At the DFT (r2SCAN) level, Cu2Mg11S12 (P-3m1) shows a theoretical band gap of 2.40 eV. According to DFT (r2SCAN), HfTa2 (I4/mmm) has a theoretical band gap of 0.00 eV. According to DFT (r2SCAN), Sc6In2N (Fm-3m) has a theoretical band gap of 0.00 eV. According to DFT (r2SCAN), TaVC (P3m1) has a theoretical band gap of 0.00 eV. At the hybrid DFT (HSE06) level, SrLa4AcGa5HfO18 (P3) shows a theoretical band gap of 5.66 eV. According to G0W0 with spin-orbit coupling, BeGa2SnP4 (I-4) has a theoretical band gap of 1.89 eV. At the DFT (r2SCAN) level, NaMg2AlS4 (I-42m) shows a theoretical band gap of 4.03 eV. According to GW (G₀W₀@r2SCAN), Ca2HfGeO6 (P2_1/c) (start: r²SCAN) has a theoretical band gap of 7.08 eV. At the r2SCAN+rVV10 level, Sr2Cd2SbAsF2 (R3m) shows a theoretical band gap of 0.44 eV. According to hybrid DFT (HSE06), NH4NaLi2Lu3Be2F17 (R3) has a theoretical band gap of 8.81 eV. At the r2SCAN+rVV10 level, Sc5Co2Bi (P4/mmm) shows a theoretical band gap of 0.00 eV. According to DD-r2SCANH with spin-orbit coupling, Mg2GeO4 (Fd-3m) has a theoretical band gap of 7.06 eV. Experiment gives Mg2GeO4 (spinel, Fd-3m) an optical gap of 5.1 eV (film, spectroscopic ellipsometry). At the DFT (r2SCAN) level, TlCuTiTe3 (Cmcm) shows a theoretical band gap of 0.00 eV. According to hybrid DFT (HSE06), PbGe15O32 (Cmmm) has a theoretical band gap of 3.28 eV. According to DFT (r2SCAN), PbHg3CdZn4Sn3O16 (P2) has a theoretical band gap of 0.25 eV. At the hybrid DFT (HSE06) level, chalcopyrite CuBS2 shows a theoretical band gap of 2.76 eV. Experiment gives CuBS2 (I-42d) a band gap of 3.61 eV (powder, UV-Vis diffuse reflectance).